We ran SevenNet-l3i5 (machine-learned potential) on CrInTe₄ [P2/m] and found that its atomic volume is 29.6 Å3/atom.
We ran PBEsol on TaW₄Cr₄ [I4/mmm] (under 3 GPa) and found that its atomic volume is 13.8 Å3/atom.
We ran PBE0 on ordered GaSe₀.₅S₀.₅ [P2/m] (-1% uniaxial strain parallel to [010]) and found that its computed min. direct gap is 3.166 eV.
We ran PBEsol on NpRh₂Ge₂ [I4/mmm] and found that its electronic density of states near the Fermi level (within about 0.2 eV) is 1.827 states/eV per atom, its electron spin polarization in an energy window around E_F is 75.09 % and its maximum spin magnetic moment on a single atom is 3.631 μ_B.
When Zn3Hg5Se4Te4 [Cm] (P1 order with 58% unlike pairs) is calculated with r2SCAN, the density ρ is 7.051 g/cc, the mean NN distance is 2.589 Å, the a is 15.20 Å, the b lattice parameter is 8.704 Å, the c lattice constant is 7.212 Å and the lattice angle β of the conventional cell is 90.14 deg.
We ran PBEsol on Zr₂PdPtGe₂ [Pmc2₁] and found that its atomic volume is 16.7 Å3/atom.
We ran PET-OMat-S (machine-learned potential) on ScPtNiCu [Pmmm] and found that its lowest zone-center optical phonon frequency (negative if imaginary) is 142.8 1/cm.
We ran r2SCAN on VNi₂Pb [P2₁/m] and found that its average of the 11 shortest interatomic distances from the Pb site is 2.929 Å.
We ran PBEsol on Ba₂SrMoO₆ [Fm-3m] and found that its bulk elastic modulus is 115 GPa.
When Sn2SSe [R3m] is calculated with HISS+SOC, the computed min. direct gap is 1.043 eV.
When In4GaB2P7 [Imm2] is calculated with mTASK, the median energy of optical transitions is 5.378 eV.
Measurements on unstrained AlAs (F-43m) find a volume of 22.67 Å³/atom (diffraction). We ran PET-MAD-S 1.6 (machine-learned potential) on wurtzite AlAs [P63mc] (+2% uniaxial strain along [0001]) and found that its atomic volume is 23.2 Å3/atom.
We ran PBEsol on Ni₅Cu₂Au₂ [Immm] (-1% equibiaxial strain in (001)) and found that its computed bandgap is 0.00 eV.
In experiments on ZrO2 (monoclinic, P21/c), the formation enthalpy is -263.1 kcal/mol (298 K). When cubic ZrO₂ is calculated with PBEsol, the formation energy is -3.50 eV/atom.
When In3AlSbP2As [Ima2] is calculated with HSE06, the longest center-to-vertex distance in the Al coordination polyhedron is 2.633 Å.
When V₃C [Pnma] is calculated with r2SCAN, the formation energy is -0.41 eV/atom.
As measured, Ge (Fd-3m) has a volume of 22.63 Å³/atom (298 K, diffraction). We ran PBEsol on Ge [P63/mmc] and found that its atomic volume is 18.5 Å3/atom.
When FeIrNi₆ [P4/mmm] is calculated with r2SCAN (remark: doubtful; without LO-TO splitting), the top zone-centre optical mode is 268 1/cm.
When ZnAc2O4 [I4/mmm] is calculated with HSE06, the computed bandgap is 2.41 eV.
When Mn₂CoPb₃ [Cmmm] is calculated with PBEsol (remark: doubtful), the b lattice parameter is 9.393 Å.
When MgCrF5 [C2/c] (spins 90° spiral) is calculated with PBEsol, the mean NN distance is 1.895 Å.
When BaPbGe₂O₆ [Fm-3m] is calculated with MN15-L (remark: doubtful), the reciprocal of the direction-averaged inverse hole effective mass is 0.965 mₑ.
We ran HSE06 on ordered Mg₀.₂Cd₀.₈O [I4/m] (-2% uniaxial strain parallel to [100]) and found that its c lattice constant is 4.668 Å, its density ρ is 7.423 g/cc, its mean NN distance is 2.210 Å, its minimum first-shell distance around Mg is 2.127 Å, its longest center-to-vertex distance in the Mg coordination polyhedron is 2.334 Å and its mean lateral strain ε_lat is 0.702 %.
We ran HSE06 on Fe₃Pt₂Ni [C2/m] and found that its formation energy is -0.39 eV/atom.
We ran GW (G0W0 from PBEsol) on Li₂RhGa [F-43m] and found that its electronic density of states near the Fermi level (within about 0.2 eV) is 0.339 states/eV per atom and its average Fermi velocity is 7.568 10⁵ m/s.
We ran LDA on Ba₃SrFe₂Se₉ [P3m1] (under 6 GPa) (remark: not the ground state) and found that its net magnetization is 0.04 μ_B/atom.
When MnCoGe [P6₃/mmc] (-1.5% uniaxial strain parallel to [11-20]) is calculated with r2SCAN, the computed bandgap is 0.00 eV.
We ran SevenNet-0 (machine-learned potential) on BaTiRuO₆ [P-31m] and found that its polycrystalline shear modulus in the Voigt-Reuss-Hill approximation is 21.61 GPa, its Hill Young's modulus E_H is 58.70 GPa, its maximum zone-centre phonon frequency ω_max of the modelled cell is 632.5 1/cm, its relative energy E_rel (reference: P312 ordering) is 74.43 meV/atom, its isotropic Poisson ratio (VRH) is 0.358 and its aggregate compressional wave velocity V_P is 4.633 km s⁻¹.
We ran MACE-MPA-0 (machine-learned potential) on MgCo₂In [P4/mmm] and found that its formation energy is 0.11 eV/atom.
When C₂H₂N₄O₁₂ [P2₁/c] (+2.4% equibiaxial strain in (010)) is calculated with rVV10 (remark: doubtful), the reciprocal of the direction-averaged inverse hole effective mass is 4.707 mₑ.
We ran r2SCAN on Ta₂Pd [I4/mcm] and found that its atomic volume is 17.3 Å3/atom.
We ran PBEsol on K₃AsP₂ [C2/c] (+1.6% uniaxial strain parallel to [100]) and found that its atomic volume is 32.2 Å3/atom.